Computed values

formula  space group  system  functional  remark  cell volume per atom [Å³/atom]  experiment
LaZnSi  I41md, No. 109  -  r²SCAN+D3(BJ)-ATM+SOC  -  22  -
Rb2CdF2I2  I4/mmm, No. 139  -1.5% biaxial strain parallel to (001)  PBEsol  -  27  -
Ga6P3Sb2As  Cm, No. 8  -  PBEsol  -  23  -
OF2  I41/amd, No. 141  0.5 GPa  HSE06+D3  -  16  -
RbIn2TlSe4  P-6m2, No. 187  -1% biaxial strain parallel to (10-10)  r2SCAN  -  28  -
Ca2ZnAs2  Cmc21, No. 36  -  PBEsol  -  23  -
CdSb2  I4122, No. 98  -1.5% biaxial strain parallel to (110)  PBEsol  -  30  -
In2GaN3  P-3m1  -  r2SCAN  -  12  -
Fe8Co2AlSn  I4/mmm, No. 139  -  PBEsol  -  12  -
ScAg  Cmcm  -  AM05  -  20  ScAg (Pm-3m): volume = 19.86 Å³/atom (diffraction)
VCo5  Cmmm, No. 65  -  r2SCAN  doubtful  11  -
Mg2Zn2S3Te  Amm2  at 3 GPa  r²SCAN+rVV10  -  22  -